DFT results

MoS2 (space group R3m), on the lattice of MoSe2 by optB88-vdW → calculated energy band gap 0.39 eV
As₂S₃, freestanding sheet by LDA → ionisation energy 5.54 eV
HfMoN2 (space group P-6m2) by GGA-PBE → density of electronic states g(E) within roughly 0.2 eV on either side of the Fermi level 0.275 states/eV per atom, Fermi velocity averaged over the Fermi surface 2.480 10⁵ m/s, Hill-averaged shear modulus GH 180.5 GPa, Young's modulus E in the Hill approximation 447.6 GPa, c11 511.8 GPa, c12 169.2 GPa
AgW₃ (space group No. 10) by GGA-PBE → density of electronic states g(E) within roughly 0.2 eV on either side of the Fermi level 0.722 states/eV per atom
B2 SbSn by SevenNet-0 (machine-learned potential) → average volume per atom 27.7 Å³/atom; vs measured: SbSn (Fm-3m): volume = 28.79 Å³/atom (diffraction)
TaNb2V2N5 (space group R3m), at 4 GPa by GGA-PBEsol → density of electronic states g(E) within roughly 0.2 eV on either side of the Fermi level 0.627 states/eV per atom
Sb₂SnTe₄, freestanding sheet by rSCAN → CBM depth below vacuum 4.14 eV
ZnReS4 (space group P2/m), at 6 GPa by GGA-PBE → density of electronic states g(E) within roughly 0.2 eV on either side of the Fermi level 0.456 states/eV per atom